CsCl-type PuSe
functional: mBEEF
average volume per atom: 22.6 Å³ per atom
observed: PuSe (Fm-3m): volume = 24.05 Å³/atom (diffraction)

rhombohedral Cu₇S₅SeTe [R3m], at 12 GPa
functional: PET-MAD-S 1.6 (machine-learned potential)
average volume per atom: 16.6 Å³ per atom